Simulation summary

B₆P₅As (No. 8)
functional: r²SCAN
formation energy from the elements: -0.42 eV/atom

Sc₄In₂O₉ (No. 8)
functional: r²SCAN
remark: doubtful: it includes the strain energy of another functional's geometry
formation energy from the elements: -3.10 eV/atom

TaCo2Ni (R-3m)
functional: SevenNet-0 (machine-learned potential)
formation energy from the elements: -0.32 eV/atom

ZnHgS₂ (No. 8)
functional: GGA-PBE
formation energy from the elements: -0.45 eV/atom

Sn₃S₂ (No. 11), atomically thin sheet, 1 layer thick
functional: PET-OMat-S (machine-learned potential)
remark: doubtful: it includes the strain energy of another functional's geometry
formation energy from the elements: -0.18 eV/atom

TiSi2-type titanium digermanide
functional: vdW-DF2
remark: doubtful: it includes the strain energy of another functional's geometry
formation energy from the elements: 0.03 eV/atom

In₂Sb₂TeSe₅, atomically thin sheet
functional: GGA-PBE
formation energy from the elements: -0.32 eV/atom

C14 Mg2Y (P63/mmc)
functional: PET-MAD-S 1.6 (machine-learned potential)
formation energy from the elements: -0.13 eV/atom
observed: formation enthalpy = -36.01 kJ/mol (calorimetry)